Compound	Symmetry	Theory	Result	measured
Mn1 O7 Y3	C2221	r2SCAN+U	site moments (Mn) 2.61 μB	-
Al3 B4 Eu1 O12	C2	r2SCAN meta-GGA	site moments (Eu) 5.97 μB	-
BaPaUO6	P-31c	r2SCAN meta-GGA	site moments (U) 0.89 μB	-
CeYBr6	C2/m	r2SCAN+rVV10	site moments (Ce) 1.01 μB	-
Al8 Fe4 Sc1	I4/mmm	r2SCAN meta-GGA	site moments (Sc) -0.21 μB; site moments (Fe) 1.92 μB	ordered moment = 1.19 μB (single crystal, for Fe, 8 K, single-crystal neutron diffraction)
ScCmCl6	C2	r2SCAN+rVV10	site moments (Cm) 6.67 μB	-
Au1 Mn3 N1	Pm-3m	r2SCAN meta-GGA	site moments (Mn) 3.29 μB; site moments (Au) 0.09 μB; site moments (N) -0.07 μB	-
Cu1 Mn1 Ni1 O4	Imma	r2SCAN+U	site moments (Cu) -0.54 μB; site moments (Ni) 1.56 μB; site moments (Mn) 2.75 μB	-
Co4 Ir1 Ni4	I4/mmm	r2SCAN meta-GGA	site moments (Co) 2.02 μB; site moments (Ni) 0.77 μB; site moments (Ir) 0.77 μB	-
Ag1 Mn1 Se2	P3m1	r2SCAN meta-GGA	site moments (Mn) 3.98 μB	-
C26H24Br2CoN4O8	P-1	r2SCAN+rVV10	site moments (Co) 2.59 μB	-
NiRhIr2	I-4m2	r2SCAN meta-GGA	site moments (Ni) 0.71 μB; site moments (Rh) 0.19 μB	-
B2 Ca1 Nb1 O6	R-3	r2SCAN meta-GGA	site moments (Nb) 0.49 μB	-
Co5 Sc4 Zr1	P4/mmm	r2SCAN meta-GGA	site moments (Zr) -0.32 μB	-
F6 Fr2 Hg1 Na1	Fm-3m	r2SCAN meta-GGA	site moments (Hg) 0.29 μB; site moments (F) 0.12 μB	-
Cr1 K2 O12 Pu3	Cm	r2SCAN+U	site moments (Cr) 2.24 μB	-
Hf3 Mn8 Mo1	P1	r2SCAN meta-GGA	site moments (Mo) -0.19 μB	-
Co5 Ni1 Pt6	Immm	r2SCAN meta-GGA	site moments (Ni) 0.98 μB	-
Cu1 O2 Se2 Sr2 Zn1	P3m1	r2SCAN meta-GGA	site moments (Cu) 0.30 μB	-
O7 Pu1 Ta2	C2/m	r2SCAN+U	site moments (Pu) 3.67 μB	-
Nb1 Si1 Y1	P4/nmm	r2SCAN meta-GGA	site moments (Y) 0.22 μB; site moments (Nb) 0.05 μB	-
Ca1 F8 Na2 Pa1	I-4m2	r2SCAN meta-GGA	site moments (Pa) 0.83 μB	-
I10 Ir1 Y6	P-1	r2SCAN+rVV10	site moments (Ir) -0.05 μB	-
Ba3 Fe2 Mg1 O9	P-3m1	r2SCAN+U	site moments (Fe) 2.98 μB	-